Cs₄CaCdSe₄ (Pban, orthorhombic)
functional: r2SCAN+rVV10
density: 4.25 g/cm³
energy above competing phases: 34 meV/atom
cohesive energy: 3.20 eV/atom

Ni3CuAs2Se2 (P-3m1)
functional: r2SCAN
volume: 15.1 Å³ per atom

spinel cadmium gallate
functional: r2SCAN+rVV10
shear modulus: 57 GPa
Young's modulus: 156 GPa

GdMgAu₂ (Fm-3m, cubic)
functional: PBE
density: 11.13 g/cm³
energy above competing phases: -21 meV/atom
cohesive energy: 3.58 eV/atom
states at Fermi level: 0.60 per eV per atom

Ra₂MgUO₆ (Fm-3m, cubic)
functional: r2SCAN
formation energy: -3.24 eV per atom

AlV(BO₃)₂ (R-3, rhombohedral)
functional: r2SCAN+U
volume: 8.4 Å³ per atom

Th₃Si₅ (P-62m, hexagonal)
functional: PBE
formation energy: -0.64 eV per atom
experiment: Th3Si5 (hexagonal, P6/mmm): formation enthalpy = -486.2 kJ/mol, or -0.6299 eV/atom (298 K)

TlPaF6 (R-3m)
functional: HSE06
calculated band gap: 5.49 eV

BiMgO₂Cl (P2₁/m, monoclinic)
functional: r2SCAN+rVV10
volume: 17.6 Å³ per atom

ordered In₀.₂₅Al₀.₇₅P (P2₁, monoclinic)
functional: r2SCANh
magnetic moment: 0.00 μB per atom

K₂BaCu₃As₃ (P-62m, hexagonal)
functional: r2SCAN+rVV10
density: 4.82 g/cm³
energy above competing phases: 44 meV/atom
cohesive energy: 3.37 eV/atom
states at Fermi level: 0.30 per eV per atom

WRh₆Pt₂Zn (C2/m, monoclinic)
functional: r2SCAN
formation energy: -0.21 eV per atom

CuAuSe₄ (P2₁/m, monoclinic)
functional: PBE
volume: 23.2 Å³ per atom
experiment: volume = 21.67 Å³/atom (diffraction)

VMn₂Co₃As₃ (Pmmn, orthorhombic)
functional: r2SCAN
density: 7.61 g/cm³
energy above competing phases: 42 meV/atom
cohesive energy: 4.10 eV/atom
states at Fermi level: 0.43 per eV per atom

rubidium tellurate (Rb₂TeO₄) (I4/mmm, tetragonal)
functional: HSE06
calculated least direct gap: 3.72 eV

NaMn₂CrO₆ (Cm, monoclinic)
functional: r2SCAN+rVV10
volume: 11.8 Å³ per atom

LiIrP₂ (P6₃/mmc, hexagonal)
functional: r2SCAN
volume: 13.8 Å³ per atom

RbNaTe (Pbca, orthorhombic)
functional: HSE06
calculated band gap: 2.62 eV

Cs3YBr6 (P21/c)
functional: r2SCAN+rVV10
formation energy: -2.12 eV per atom

BaMgO₂ (P3₁21, trigonal)
functional: HSE06
calculated band gap: 4.75 eV

CuTeI (P41)
functional: HSE06
calculated band gap: 1.41 eV
experiment: CuTeI (I41/amd): optical gap = 1.4 eV (single crystal, 298 K, spectral reflectance)

NaNi2BeAs (I4/mmm)
functional: r2SCAN+rVV10
magnetic moment: 0.00 μB per atom

filled skutterudite UFe₄P₁₂
functional: r2SCAN
density: 5.95 g/cm³
energy above competing phases: -38 meV/atom
cohesive energy: 4.36 eV/atom

ZrCo4Al8 (I4/mmm)
functional: r2SCAN
formation energy: -0.47 eV per atom

CsCd4Sb3 (Cmcm)
functional: r2SCAN+rVV10
formation energy: -0.28 eV per atom

lead hydroxychloride (Pb(OH)Cl) (Pnma, orthorhombic)
functional: r2SCAN+rVV10
density: 6.30 g/cm³
energy above competing phases: -36 meV/atom
cohesive energy: 3.73 eV/atom
experiment: density = 6.24 g/cm³ (laurionite, specific gravity)

Cs₂Mo₃As₃ (P-6m2, hexagonal)
functional: r2SCAN+rVV10
calculated band gap: 0.00 eV

KCr₃O₈ (C2/m, monoclinic)
functional: a test of r2SCAN+U's magnetic order (no splitting calculated)
mean altermagnetic splitting in HSE06: 0.000 eV

RbTlBr₃ (C2, monoclinic)
functional: r2SCAN+rVV10
magnetic moment: 0.00 μB per atom

TlSrF₅ (P4/mmm, tetragonal)
functional: optB86b-vdW
formation energy: -2.82 eV per atom

LiMnGa₂O₅ (C2/m, monoclinic)
functional: r2SCAN+U
density: 5.20 g/cm³
energy above competing phases: 40 meV/atom

Rb₂Ge₂O₃ (I2₁3, cubic)
functional: a learned potential, harmonic, on a structure that the potential relaxed and DFT didn't
lowest optical phonon at Γ (negative if imaginary) by a learned potential: 78 cm⁻¹
highest phonon at Γ without the LO shift by a learned potential: 727 cm⁻¹
lowest phonon among the waves that double the cell (negative if imaginary) by a learned potential: 44 cm⁻¹
most imaginary phonon (negative, or 0 if there is none) by a learned potential: 0 cm⁻¹
top of the phonon spectrum by a learned potential: 773 cm⁻¹
mean phonon frequency by a learned potential: 237 cm⁻¹